{"formula": "monoclinic WMoSSe3", "sg": "C2/m, #12", "xc": "r2SCAN+D3(BJ)", "formation energy [eV/atom]": -0.77}
{"formula": "trigonal AgGaO2 (silver gallium oxide)", "sg": "P3m1, #156", "experimental value": "AgGaO2 (β, cristobalite type): band gap 2.18 eV", "xc": "MS2", "theoretical band gap [eV]": 0.54}
{"formula": "orthorhombic C6H3I3", "sg": "P212121, #19", "case": "external pressure of 6 GPa", "xc": "r2SCAN+D3(BJ)", "hole mass (harmonic mean over directions) [m_e]": 0.994}
{"formula": "orthorhombic intermetallic PdZn", "sg": "Pmmn, #59", "experimental value": "PdZn (P4/mmm): volume 14.06 Å³/atom (diffraction)", "xc": "DFT-HSE06", "volume [Å³/atom]": 14.7}
{"formula": "SiO2", "sg": "P6322", "case": "-1.6% uniaxial strain along [11-20]", "experimental value": "unstrained SiO2 (P3221): volume 12.58 Å³/atom (298 K, diffraction)", "xc": "SevenNet-l3i5 (machine-learned potential)", "volume [Å³/atom]": 16.0}
{"formula": "tetragonal FeGaO4 (iron gallium oxide)", "sg": "I41md, #109", "case": "(001) in-plane biaxial strain of +1.6%", "xc": "DFT-HSE06", "theoretical smallest direct gap [eV]": 1.105, "largest spin moment on one atom [μB]": 2.648}
{"formula": "NbWSi3C5", "sg": "P3m1", "xc": "DFT-PBEsol", "density of states within about 0.2 eV of the Fermi level [states/eV per atom]": 0.316}
{"formula": "MnCo3", "sg": "P63/mmc", "experimental value": "Co0.75Mn0.25 (alloy, Fm-3m): ordered moment 0.6 μB (for Co, average moment)", "xc": "DFT-r2SCAN", "density of states within about 0.2 eV of the Fermi level [states/eV per atom]": 0.866, "spin polarisation near the Fermi level [%]": -66.28, "largest spin moment on one atom [μB]": 3.475}
{"formula": "Ag8Pb", "sg": "I4/mmm", "xc": "DFT-HSE06", "volume [Å³/atom]": 18.9}
{"formula": "cubic intermetallic VCo2Sn", "sg": "Fm-3m, #225", "experimental value": "volume 13.37 Å³/atom (diffraction)", "xc": "DFT (LDA)", "remark": "doubtful", "volume [Å³/atom]": 12.6}
{"formula": "LiCd2GaTe4", "sg": "I-42m", "xc": "mTASK", "theoretical smallest direct gap [eV]": 2.656}
{"formula": "trigonal TlGeP", "sg": "P3m1, #156", "xc": "rSCAN", "reflectance at 589 nm [%]": 41.59, "refractive index at 589 nm": 3.594, "extinction coefficient at 589 nm": 1.873, "refractive index at 193 nm": 1.138, "extinction coefficient at 193 nm": 2.420}
{"formula": "tetragonal intermetallic HfNi2Al5", "sg": "I4/mmm, #139", "case": "(001) in-plane biaxial strain of -3%", "xc": "HSE12s", "density of states within about 0.2 eV of the Fermi level [states/eV per atom]": 0.203}
{"formula": "orthorhombic Pb2GeHgTe4", "sg": "Cmmm, #65", "xc": "DFT-PBEsol", "volume [Å³/atom]": 30.1}
{"formula": "monoclinic intermetallic SrLaGa8", "sg": "C2/m, #12", "case": "(001) in-plane biaxial strain of +1%", "xc": "PET-MAD-S 1.6 (machine-learned potential)", "volume [Å³/atom]": 20.6}
{"formula": "cubic Cs2ThI6 (cesium thorium iodide)", "sg": "Fm-3m, #225", "xc": "LDA+U", "mean electron effective mass [m_e]": 0.93}